Computed values

| Formula | Symmetry | Case | expt. | Method | Calculated band gap [eV] |
|---|---|---|---|---|---|
| hexagonal WReS4 | P-6m2 | - | - | rVV10 | 0.00 |
| Ti3Ta3Al2C4 | P-3m1 | +1.6% biaxial strain in the (11-20) plane, other dimensions held | - | PBEsol | 0.00 |
| NbTi3O8 | Pmm2 | +3% biaxial strain in the (100) plane | - | PBEsol | 0.00 |
| tetragonal TaP | I41md | -1.6% uniaxial strain along [100] | unstrained TaP (I41md): band gap 0 eV (metallic, no gap) | r2SCAN | 0.00 |